We ran DFT (r2SCAN) on Ru5Zr3B2 [P4/mbm, no. 127] and found that its energy of formation is -0.68 eV per atom. When V4CoIr5 [P4/mmm] is calculated with DFT (r2SCAN), the energy of formation is -0.43 eV per atom. When Fe2CeP2 [I4/mmm, no. 139] is calculated with DFT (r2SCAN), the energy of formation is -0.88 eV per atom. We ran DFT (r2SCAN) on NH4FrF2 [Pnma] and found that its energy of formation is -1.40 eV per atom. When C12H14N2S6 [P-1, no. 2] is calculated with r2SCAN+rVV10, the energy of formation is -0.02 eV per atom. When EuCN2 [Pnma, no. 62] is calculated with DFT (r2SCAN), the energy of formation is -0.93 eV per atom. We ran DFT (r2SCAN) on In9Rh2Ca [P6/mmm, no. 191] and found that its energy of formation is -0.36 eV per atom. We ran DFT (r2SCAN) on PaFePb2O8 [Cmmm, no. 65] and found that its energy of formation is -1.89 eV per atom. We ran r2SCAN+rVV10 on C14H12N2O2 [P2_1/c, no. 14] and found that its energy of formation is -0.10 eV per atom. When B2 CdAu [Pm-3m, no. 221] is calculated with DFT (r2SCAN), the energy of formation is -0.21 eV per atom. In the lab, it shows a formation enthalpy of -37.8 kJ/mol. We ran DFT (r2SCAN) on LiZrO5P [C2/c, no. 15] and found that its energy of formation is -2.96 eV per atom. When ZnPt6Fe5 [C2/m, no. 12] is calculated with DFT (r2SCAN), the energy of formation is -0.38 eV per atom.